rhombohedral MgCdZnTe<sub>3</sub> [#160]
functional: DFT-PBEsol
electron effective mass: 0.10 mₑ

tetragonal TiIrRuGe [#119]
functional: DFT-HSE06
lowest ω<sub>opt</sub>(Γ) (< 0 if imaginary): 114.5 cm⁻¹

trigonal HfZrPtSe<sub>6</sub> [#156], (0001)-plane biaxial strain: -1%
functional: sX-LDA
atomic volume: 22.5 A^3/atom

orthorhombic TaMoNiPt [#47]
functional: DFT-HSE06
transverse elastic wave velocity in the polycrystal: 2.739 km/s
Debye temperature from elastic wave velocities: 373.9 K

cubic HfPtSi [#216]
functional: DFT-PBEsol
hole effective mass (harmonic mean over directions): 0.437 mₑ
shear modulus (VRH average): 71.42 GPa
VRH-averaged elastic modulus E: 188.9 GPa
elastic modulus C<sub>11</sub>: 248.5 GPa
elastic modulus C<sub>12</sub>: 141.5 GPa

monoclinic Cu<sub>2</sub>Ga<sub>2</sub>SSe<sub>3</sub> [#5]
functional: DFT-r2SCAN
atomic volume: 21.0 A^3/atom

trigonal LiInP [#164]
functional: DFT-r2SCAN
unit-cell parameter a: 4.070 Å
c-axis lattice parameter: 8.755 Å
calculated density: 4.039 g/cm3
mean distance to the closest neighbouring atom: 2.576 Å

rhombohedral IGZO (InGaZnO<sub>4</sub>) [#160], under uniaxial strain of -4.5% in the [11-20] direction, other dimensions fixed
functional: LC-ωPBE
calculated minimum direct band gap: 8.609 eV
strain energy per atom: 22.93 meV per atom
axial stress under uniaxial loading (tensile positive): -14.71 GPa
observed: unstrained InGaZnO4 (R-3m): band gap 3.27 eV (powder, optical gap)